## K2ZnBr4 (P21)
r2SCAN+rVV10 results
volume: 32 Å³ per atom
expt.: volume = 32.63 Å³/atom (144 K, diffraction)

## YThW2N6 (I-42m)
DFT-r2SCAN results
magnetic moment: 0.0 μB per atom

## Co2IrPd2 (Immm), double counting: fixed, kelvin: 600
PBEsol+DMFT at 600 K with a fixed double counting, paramagnetic results
paramagnet's gap by DMFT: 0.0 eV
mass enhancement by DMFT: 2.2
electronic heat capacity coefficient γ by DMFT, per formula unit: 46.8 mJ/(mol K²)
paramagnet's largest lasting local moment along one axis by DMFT: 1.0 μB
largest instantaneous local moment along one axis by DMFT: 1.74 μB

## spinel ZnIn2O4 (Fd-3m)
r2SCAN+U results
magnetic moment: 0.0 μB per atom

## ErPdSn (P-62m)
DFT-PBE results
remark: 4f moments left out
magnetic moment: 0.0 μB per atom

## CaBiMn2O6 (P21/m)
DFT-r2SCAN results
volume: 11 Å³ per atom

## Na2IrTeO6 (R3)
DFT-r2SCAN results
density: 6.05 g/cm³
energy above competing phases: 24 meV/atom
cohesive energy: 4.21 eV/atom

## Mn5NiGa3 (C2/m)
DFT-PBE results
largest atomic moment: 2.88 μB
magnetisation: 1.05 T
size of the spin polarisation at Fermi level: 30 %
lead of parallel spins over the best other order: -38 meV per magnetic atom

## Ti2CuSb3 (P-4m2)
DFT-r2SCAN results
bulk modulus: 101 GPa

## Na2Sn2Te3 (I213)
DFT-HSE06 results
calculated band gap: 0.7 eV

## Cs2LiFeF6 (P-3m1)
DFT-HSE06 results
calculated band gap: 5.3 eV

## Li3Ni4F18 (R3)
r2SCAN+U results
volume: 10 Å³ per atom

## La2CoMnO6 (P21/m)
DFT-r2SCAN results
largest atomic moment: 2.99 μB
magnetisation: 0.50 T
size of the spin polarisation at Fermi level: 73 %
expt.: La2CoMnO6 (P21/c): saturation moment per atom = 0.568 μB (powder, 5 K, vibrating-sample magnetometry at 5 T)

## SrIn2AsP (P-3m1)
r2SCAN+rVV10 results
magnetic moment: 0.0 μB per atom

## Bi2Se3 (R-3c)
DFT-r2SCAN results
volume: 31 Å³ per atom
expt.: Bi2Se3 (R-3m): volume = 28.38 Å³/atom (diffraction)

## Gd2CSe (R-3m)
DFT-PBE results
largest atomic moment: 6.88 μB
magnetisation: 0.00 T
size of the spin polarisation at Fermi level: 34 %
lead of parallel spins over the best other order: -2.1 meV per magnetic atom

## Ni4MnS4 (P-42m)
r2SCAN+rVV10 results
calculated band gap: 0.0 eV

## Au3In3P4 (R3m)
r2SCAN+rVV10 results
formation energy: 0.0 eV per atom

## KH2PO4 (P1)
r2SCAN+rVV10 results
formation energy: -1.9 eV per atom
expt.: KH2PO4 (I-42d): formation enthalpy = -362.7 kcal/mol (298 K, relative to white phosphorus)

## CdSeO3 (Pnma)
DFT-r2SCAN results
formation energy: -1.1 eV per atom
expt.: CdSeO3 (phase not stated): formation enthalpy = -585.1 kJ/mol (single crystal, 298.15 K, mean for alpha and beta polymorphs, solution calorimetry)

## boehmite (AlO(OH)) (Cmc21)
r2SCAN+D4 results
volume: 8 Å³ per atom
expt.: volume = 8.16 Å³/atom (diffraction)

## TaWB2O8 (I-4m2)
DFT-r2SCAN results
volume: 9 Å³ per atom

## Ta5NbMn6C2 (I41md)
DFT-r2SCAN results
formation energy: -0.3 eV per atom

## CsMo2F7 (P4/mmm)
r2SCAN linear response, Monte Carlo results
Néel temperature by linear response: 237 K

## Th2N2Te (P-3m1)
DFT-r2SCAN results
calculated band gap: 1.0 eV

## Nb7B2C6 (P-3m1)
DFT-r2SCAN results
density: 7.60 g/cm³
cohesive energy: 7.53 eV/atom
states at Fermi level: 0.38 per eV per atom

## BaCu2SnS4 (P3121)
DFT-r2SCAN results
calculated least direct gap: 0.76 eV
expt.: band gap = 1.96 eV (powder)

## Hf3Ga9Ge2 (P4/mmm)
DFT-PBE results
formation energy: -0.3 eV per atom

## Y3Mg3CuSi2 (P-62m)
DFT-r2SCAN results
shear modulus: 56 GPa
Young's modulus: 133 GPa

## TmRh4B4 (P42/nmc)
DFT-PBE results
volume: 12 Å³ per atom

## KFeZr2Se5 (P21/m)
DFT-r2SCAN results
magnetic moment: 0.0 μB per atom

## Sm4N2S3 (C2/m)
DFT-r2SCAN results
volume: 23 Å³ per atom
expt.: volume = 22.37 Å³/atom (diffraction)